Simulation summary

Crystal	Space group	System	experiment	Theory	V/N [Å³ per atom]
TiSi2O6	C222	+2% uniaxial strain along [100]	-	rigid-ion Morse (force field)	16
Sn3SiGe4	Amm2	-0.8% uniaxial strain along [001]	-	GFN1-xTB (tight binding)	26
platinum(IV) sulfide	Pa-3	-	PtS2 (P-3m1): volume = 18.26 Å³/atom (diffraction)	optB88-vdW	17
thortveitite-type YDS	-	ε_biax = -1% in the (100) plane	unstrained Y2Si2O7 (C2/m): volume = 12.91 Å³/atom (100 K, diffraction)	DFT (PBEsol)	13
HfTi3O8	Cmmm	-	-	DFT (PBEsol)	11
Mn3CoLi2O8	R-3m	-	-	MACE-MPA-0 (machine-learned potential)	10
indium(I) iodide	Fm-3m	-	InI (Cmcm): volume = 37.35 Å³/atom (diffraction)	DFT (PBE)	43
Hf2Si2SO7	Cm	-	-	DFT (PBE)	13
ReSSe	P63mc	-	-	DFT-LDA	18
hexagonal diamond silicon	-	-	Si (Fd-3m): volume = 20.02 Å³/atom (diffraction)	DFT-LDA	20
NiAs-type nickel(II) telluride	P63/mmc	-	volume = 18.45 Å³/atom (diffraction)	DFT (r2SCAN)	18
tetragonal potassium hexachlorostannate(IV)	-	uniaxial [001] strain of -3%	unstrained K2SnCl6 (P4/mnc): volume = 27.61 Å³/atom (diffraction)	DFT (PBE)	30
Sn5Si6	C2/c	at 4 GPa	-	PET-OMat-S (machine-learned potential)	21
AgMo2KC2	P-6m2	uniaxial [0001] strain of +1.5%	-	PW91	16
HfSi3O8	Fmm2	pressurized to 3 GPa	-	PET-OMat-S (machine-learned potential)	20
PtPbCSn	P3m1	-	-	MACE-MPA-0 (machine-learned potential)	22
BaFe2HfO6	R32	-	-	PET-OMat-S (machine-learned potential)	12
ZnCd5S6	C2/m	-	-	DFT (PBE)	21
Ge2Ti2Te5	P-3m1	-	-	rev-vdW-DF2	26
ZrTa3C4	R-3m	-	-	vdW-DF	12
TiTaNbC3	I4mm	-0.8% biaxial strain in the (001) plane	-	DFT (r2SCAN)	11
Zn4S3Se	P3m1	+1% uniaxial strain along [0001]	-	DFT-LDA	19
HgCdSeTe	P3m1	uniaxial [0001] strain of -1%	-	PBE+D3(BJ)	32
AlGaNAs	Pmm2	-	-	PET-OMat-S (machine-learned potential)	17